monoclinic Ti3Ta2N4 (space group C2/m), at 4 gigapascals / DFT-r2SCAN / lattice constant a: 9.908 Å / lattice constant b: 2.989 Å / lattice constant c: 7.451 Å / density: 9.721 g/cm³ / mean distance to the nearest neighbour: 2.108 Å / mean distance from the Ta site to its 4 nearest neighbours: 2.166 Å
TaCo4Ge6 (space group I-42m) / DFT-HSE06 / calculated band gap: 0.0 eV
triclinic C26H26S2 (space group P-1), at 2 gigapascals / r2SCAN+rVV10 / calculated band gap: 2.4 eV
SrVS3 (space group Cmc21) / SevenNet-0 (machine-learned potential) / formation energy: -1.3 eV/atom
B7NP6 (space group I-4m2) / DFT-r2SCAN / lattice constant a: 3.130 Å / lattice constant c: 30.83 Å / density: 3.029 g/cm³ / mean distance to the nearest neighbour: 1.904 Å / shortest distance from B to its first shell of neighbours: 1.783 Å / longest distance from B to its first shell of neighbours: 1.938 Å
orthorhombic ordered Hf0.25Ti0.75O2 (space group Immm), uniaxial strain ε = -0.8% along [100] / DFT-r2SCAN (remark: doubtful) / mean electron effective mass: 1.09 m_e
cubic TiFeO3 (space group Pm-3m) / DFT-r2SCAN / density of states within about 0.2 eV of the Fermi level: 0.829 states/eV per atom / spin polarisation near the Fermi level: 58.42 % / largest spin moment on one atom: 3.242 μB; vs lab value: TiFeO3 (ilmenite, R-3): ordered moment = 4 μB (for Fe)
orthorhombic Mn3Co4Al (space group Cmmm), biaxial ε∥ = +2.25%, (001) plane / DFT-PBEsol / longest distance from Mn to its first shell of neighbours: 2.450 Å / strain normal to the (001) plane: -2.182 %
tetragonal GeSe2 (space group I-42d) / rVV10 (remark: doubtful: it relaxed to a cell whose proportions differ from the given one's by over 8%) / calculated smallest direct gap: 1.127 eV; vs lab value: GeSe2 (P21/c): band gap = 2.5 eV (crystalline)
Zr5In2Pb (space group I4/mmm) / PET-OMat-S (machine-learned potential) / lowest optical phonon at the zone centre (negative if imaginary): 85.53 cm⁻¹
tetragonal Al2SSe2 (space group I41md), [110] axis strained by -3.6%, remaining dimensions unchanged / DFT-r2SCAN / mean electron effective mass: 0.41 m_e
rhombohedral Na3InCl6 (space group R-3) / DFT-r2SCAN / shear modulus (Hill average): 11.32 GPa / Young's modulus (Hill average): 29.49 GPa / elastic constant C11: 36.36 GPa / elastic constant C12: 16.18 GPa / elastic constant C13: 19.51 GPa
tetragonal Au2CuBi (space group P4/mmm) / MS0 / formation energy: 0.1 eV/atom
CdZn3O4 (space group Cm), on the lattice of MgZn3O4 / DFT-PBEsol / calculated smallest direct gap: 0.334 eV; vs lab value: CdZn3O4 (alloy, P63mc): band gap = 2.46 eV (film, near-band-edge luminescence)
AlIn3Ga4As6Sb2 (space group Pm) / DFT-PBEsol / formation energy: -0.2 eV/atom
monoclinic K2AuCuSe2 (space group C2/m) / SG4 / volume: 31 Å³/atom
monoclinic HfSn3TeS7 (space group Pm) / HSE06+D3(BJ) (remark: doubtful: it includes the strain energy of another functional's geometry) / formation energy: -0.8 eV/atom
orthorhombic MgCd3S3Se (space group Fmmm) / WC (remark: doubtful: it includes the strain energy of another functional's geometry) / energy relative to the Pmmm order: -3.215 meV/atom
Ag2CoI4 (space group P-42m), spins up-up-down / sX-LDA / largest spin moment on one atom: 2.818 μB / energy relative to the parallel start: -0.184 meV per Co atom
Ta3Nb (space group Cmcm) / DFT-r2SCAN / lattice constant a: 6.629 Å / lattice constant b: 9.336 Å / lattice constant c: 4.675 Å / density: 14.59 g/cm³ / mean distance to the nearest neighbour: 2.848 Å
BaRa2In3Si3H3 (space group R3) / PET-MAD-S 1.6 (machine-learned potential) / shear modulus (Hill average): 26.54 GPa / Young's modulus (Hill average): 65.92 GPa / elastic constant C11: 91.24 GPa / elastic constant C12: 25.90 GPa / elastic constant C13: 25.66 GPa / elastic constant C33: 56.23 GPa
La2Rh4FeAs3 (space group P-4m2) / DFT-HSE06 (remark: doubtful) / spin polarisation near the Fermi level: -32.62 % / largest spin moment on one atom: 3.303 μB
orthorhombic Ba3NiRu2Ir3As6 (space group F222), (100)-plane biaxial strain: +2.4%, cell clamped out of plane / HISS / density of states within about 0.4 eV of the Fermi level: 0.437 states/eV per atom
W2SnS5Te (space group Cm) / PET-MAD-S 1.6+D3(BJ) (machine-learned potential) (remark: doubtful: it relaxed to a cell whose proportions differ from the given one's by over 8%) / lowest optical phonon at the zone centre (negative if imaginary): 57.55 cm⁻¹
orthorhombic AlO (space group Imm2), biaxial ε∥ = -3%, (010) plane / LAK / energy relative to the unstrained cell: 22.89 meV/atom / mean in-plane stress, positive in tension: -8.203 GPa
AgCu2PSe4 (space group I-42m) / WC / volume: 21 Å³/atom
cubic NbMoRuPt (space group F-43m) / DFT-HSE06 / density of states within about 0.2 eV of the Fermi level: 0.799 states/eV per atom / mean Fermi velocity: 4.397 10⁵ m/s
triclinic C12H12N2Te2 (space group P-1), at 6 gigapascals / r2SCAN+D3(BJ)-ATM (remark: doubtful: the cell isn't fully relaxed) / hole mass (harmonic mean over directions): 0.801 m_e
orthorhombic HfTiV2N4 (space group Pmm2), [001] axis strained by +1.6%, remaining dimensions unchanged / DFT-r2SCAN / mean distance to the nearest neighbour: 2.088 Å / shortest distance from Ti to its first shell of neighbours: 2.067 Å / longest distance from Ti to its first shell of neighbours: 2.223 Å
hexagonal ZnCN2 (space group P63/mmc) / LAK (remark: doubtful) / hole mass (harmonic mean over directions): 1.089 m_e
rhombohedral SrNiSb2O6 (space group R3) / DFT-HSE06 / largest spin moment on one atom: 1.712 μB
hexagonal CrS (space group P63/mmc), biaxial ε∥ = +2.4%, (0001) plane / DFT (LDA) / density of states within about 0.2 eV of the Fermi level: 1.080 states/eV per atom / mean Fermi velocity: 2.139 10⁵ m/s / largest spin moment on one atom: 1.765 μB / magnetocrystalline anisotropy (positive for an easy axis): -0.014 meV/atom / magnetocrystalline anisotropy per volume (positive for an easy axis): -0.177 MJ/m³ / orbital moment of the most magnetic element: -0.028 μB; vs lab value: unstrained CrS (C2/c): ordered moment = 3.4 μB (for Cr, 77 K)